| Formula | Symmetry | Case | Functional | Remark | Maximum zone-center phonon frequency (no LO-TO splitting) [cm^-1] | lab value |
|---|---|---|---|---|---|---|
| Hf₂IrAgSn₂ | R3m | - | PET-OMat-S+D3(BJ) (machine-learned potential) | without LO-TO splitting | 185 | - |
| ZrMoN₂ | P6̄m2 | (0001) in-plane biaxial strain of +0.5% | r2SCAN | without LO-TO splitting | 589 | - |
| LuF3 | P-3m1 | -2.4% uniaxial strain along [0001] | PBE+D3 | doubtful; without LO-TO splitting | 506 | unstrained LuF3 (Pnma): highest zone-centre phonon 528 cm⁻¹ (295 K, polarized Raman) |
| Sr2HfTiO6 | I4/m | - | PBEsol | without LO-TO splitting | 823 | - |
| fluorite-type NiSi₂ | - | uniaxial strain ε = -0.75% along [110] | MACE-MPA-0 (machine-learned potential) | without LO-TO splitting | 275 | - |
| Hf2Ag | I4/mmm | - | PBEsol | without LO-TO splitting | 160 | - |
| NaLaTi₂O₆ | P4/mmm | - | MACE-MPA-0 (machine-learned potential) | without LO-TO splitting | 781 | - |
| ZnPbCl6 | - | sheet | CHGNet 0.3.0 (machine-learned potential) | without LO-TO splitting | 243 | - |
| In₂GaPSb₂ | I4̄m2 | - | r2SCAN | without LO-TO splitting | 288 | - |
| SbAs | R3m | +3% [112̄0]/[0001] shear strain | LDA | without LO-TO splitting | 178 | - |
| AgCuSe | P4/nmm | - | PET-OMAD-S (machine-learned potential) | without LO-TO splitting | 188 | - |
| Al₂PSb | R3m | +1.2% [11̄00]/[112̄0] shear strain | SevenNet-l3i5+D3(BJ) (machine-learned potential) | without LO-TO splitting | 395 | - |
| Pb₂SnI₆ | P3̄m1 | (0001) in-plane biaxial strain of +3% | r2SCAN+rVV10 | without LO-TO splitting | 134 | - |
| SiC | P3m1 | - | PBE | without LO-TO splitting | 908 | SiC (3-layer polytype, F-43m): highest zone-centre phonon 795 cm⁻¹ (Raman) |
| zinc blende ZnS | F4̄3m | uniaxial strain ε = +2.4% along [111] | PBEsol | without LO-TO splitting | 276 | unstrained ZnS (F-43m): highest zone-centre phonon 277 cm⁻¹ (Raman scattering at room temperature) |
| ZrTi₃O₈ | P2/m | - | MACE-MPA-0 (machine-learned potential) | without LO-TO splitting | 768 | - |